Calculated properties

When a PdMg₃(111) slab [Pm3̄m] (d_slab = 12.0 Å) is calculated with GGA-PBE, the work function is 4.01 eV.

When the (100) surface of In3Al2As5 [Imm2] (6.3 Å film) is calculated with HSE06@PBE, the calculated band gap is 0.97 eV.

When the (100) surface of KMnP [P4/nmm] (3.8 Å film) is calculated with GGA-PBE (remark: not the ground state), the surface energy is 0.65 J/m2.

In experiments on RuSi (P213), the band gap is 0.26 eV (electrical transport). We ran LDA on FeSi-type ruthenium monosilicide and found that its calculated band gap is 0.22 eV.

We ran rev-vdW-DF2 on a two-dimensional crystal of Sn₂BiSb₃Te₈ [Pm] (1L) and found that its electron affinity is 4.47 eV.

When a neutral Nb vacancy (site 2 of 3) in TaNb3N4 [Cm] (24-atom cell, from the pure elements) is calculated with PET-MAD-S 1.6 (machine-learned potential), the formation energy is 2.57 eV.

When a two-dimensional crystal of WSSe [Imm2] (1L) is calculated with revTPSS, the ionization energy is 5.40 eV.

When In₂GaSb₃ [P3m1] is calculated with SevenNet-0 (machine-learned potential), the volume is 34.4 Å³/atom.

We ran GGA-PBE on Rb₄MoSe₄ [P4̄3m] and found that its net magnetic moment is 0.22 μB/atom.

We ran GGA-PBEsol on PbSi₃Ge₂Sn₂ [Fmm2] and found that its mean distance from Pb to its 4 nearest neighbours is 2.739 Å.

We ran HSE on a sheet of V2MoO8 (remark: doubtful) and found that its electron affinity is 6.88 eV.

We ran r²SCAN on a hexagonal-diamond germanium(101̄1) slab [P6₃/mmc] (7.7 Å film with H-terminated surfaces) (remark: doubtful: it includes the strain energy of another functional's geometry) and found that its surface energy relative to the bulk and H2 molecules is 0.482 J/m².

Experiment gives ZrO2 (P42/nmc) a = 3.599, c = 5.159 Å (powder X-ray diffraction) and a density of 6.1 g/cm³ (tetragonal, high-temperature form). When zirconia [P4₂/nmc] is calculated with GGA-PBEsol, the lattice constant a is 3.576 Å, the lattice constant c is 5.165 Å, the density is 6.195 g/cm³, the mean distance to the nearest neighbour is 2.068 Å and the shortest distance between two atoms is 2.068 Å.

We ran PET-OMAD-S (machine-learned potential) on the (010) surface of TiMoAl6 [C2/m] (3.8 Å film) and found that its surface energy is 1.92 J/m2.

As measured, Ta2C (hexagonal L'3 type, P63/mmc) has a band gap of 0 eV (a metal, no gap). When Ta2C [I4/mcm] is calculated with GGA-PBEsol, the calculated band gap is 0.00 eV.

In the lab, undoped SiO2 (amorphous, fused silica) shows a band gap of 9.0 eV (298 K). We ran HSE on Ga_{Si} in orthorhombic tridymite (silica) [C222₁] (substituted fraction x = 1/12) and found that its calculated widest gap near the Fermi level is 6.477 eV, its calculated gap between filled and empty levels is 0.310 eV, its net spin moment of the cell is 1 μB and its largest spin moment on one atom is 0.253 μB.

In the lab, bulk PbS (rocksalt, Fm-3m) shows a smallest direct gap of 0.41 eV (300 K, direct). We ran TPSS on a rock salt lead sulfide(001) slab (d_slab = 11.8 Å) and found that its calculated smallest direct gap is 1.280 eV.

We ran GGA-PBEsol on SnSiGeN₄ [Pm] and found that its static dielectric constant is 11.3.

We ran PBE+D3(BJ) on I_{Te} in ordered GaTe₀.₂₅Se₀.₅S₀.₂₅ [P3m1] (substituted fraction x = 1/4) and found that its substitution energy is 0.33 eV.

We ran PBE+D3(BJ) on Bi2SbAsSeTe5 [Pm] and found that its energy of mixing from Bi2Sb2SeTe5 and Bi2As2SeTe5 in the P2/m structure is -1.586 meV/atom.

We ran GGA-PBEsol on the (11-20) surface of Cr2NCl [P3m1] (9.4 Å film) (remark: doubtful) and found that its surface energy is 1.00 J/m2.

We ran GGA-PBEsol on a neutral Ge interstitial in MnP-type PdGe [Pnma] (32-atom cell, Ge-rich) and found that its formation energy is 2.93 eV.

We ran GGA-PBE on C_{N} in Ge₂SiN₄ [I4̄2d] (substituted fraction x = 1/16) and found that its lattice constant a is 6.811 Å, its lattice constant c is 6.685 Å, its mean distance from the doped site to its 3 nearest neighbours is 1.889 Å and its change in volume per atom is 1.097 %.

As measured, Rb2Sn2O3 (R-3m) has a = 6.086, c = 15.101 Å (diffraction). We ran GGA-PBE on Rb₂Sn₂O₃ [R3̄m] and found that its lattice constant a is 6.232 Å and its lattice constant c is 15.32 Å.

We ran r²SCAN+rVV10 on SnGe₂Si₃C₆ [P6̄2m] and found that its mean electron effective mass is 0.43 m_e.

When the (100) facet of umangite (Cu₃Se₂) (d_slab = 9.6 Å) is calculated with r²SCAN, the density of states within about 0.2 eV of the Fermi level is 0.725 states/eV per atom.

We ran r²SCAN on ordered TiSe₀.₅S₀.₅ [P6̄m2] and found that its formation energy is -1.41 eV/atom.

We ran LDA on the (11-20) surface of CdHgTe2 [P3m1] (9.2 Å film) (remark: doubtful: it includes the strain energy of another functional's geometry) and found that its surface energy is 0.26 J/m2.

When P substituting for Te in rock-salt PbTe [Fm-3m] (1 in 16) is calculated with GGA-PBEsol (remark: doubtful), the substitution energy is 1.43 eV.

We ran GGA-PBEsol on F substituting for O in TiO2 [Fd-3m] (6.25% F) (remark: doubtful) and found that its net spin moment of the cell is 0.407 μB and its largest spin moment on one atom is 0.078 μB.

When neutral V_{Li} in LiPdGa₂ [Fm3̄m] (32-atom host supercell, chemical potentials taken from the elemental phases) is calculated with MACE-MPA-0 (machine-learned potential), the formation energy is 0.52 eV.

We ran GGA-PBE on a neutral O vacancy (next to 2 Ag and 2 Li) in LiAgO [P-42m] (24-atom cell, from the pure elements) and found that its formation energy is 2.59 eV.